Calculated properties

According to DFT (PBE), Ni2Co2Fe3Mn (space group Fmmm) (biaxially strained by +1% in the (001) plane) has a V/N of 11.8 Å³/atom.
According to SevenNet-0 (machine-learned potential), GaInZn3O6 (space group R3m) has a V/N of 12.3 Å³/atom.
At the DFT (PBE) level, Ge3HfTi2O9 (space group P4/mmm) shows a V/N of 12.5 Å³/atom.
At the DFT (PBE) level, AlCdNi6C2 (space group P4/mmm) shows a V/N of 11.1 Å³/atom.
According to PET-MAD-S 1.6+D3(BJ) (machine-learned potential), Ag6Cr2O8BrCl (space group P4mm) (-1% uniaxial strain along [100]) has a V/N of 15.8 Å³/atom.
According to DFT (PBEsol), high quartz (SiO2) has a V/N of 13.8 Å³/atom. When it is measured, the volume is 13.23 Å³/atom (diffraction).
According to PET-OMat-S (machine-learned potential), hcp Cu (space group P63/mmc) (biaxially strained by +2.4% in the (11-20) plane) has a V/N of 12.1 Å³/atom. Experiment gives unstrained Cu (Fm-3m) a volume of 11.50 Å³/atom (diffraction).
At the DFT-LDA level, Fe2HfBaSi2 (space group P4mm) (biaxially strained by -1.6% in the (100) plane) shows a V/N of 18.6 Å³/atom.